Within LDA, boron phosphide (BP) (No. 187) is found to have an average volume per atom of 10.0 Å³ per atom. Measurements on BP (F-43m) find a volume of 11.77 Å³/atom (diffraction).

SrBe2P2 (No. 164) was studied in r2SCAN, where its electron band mass equals 0.41 m₀.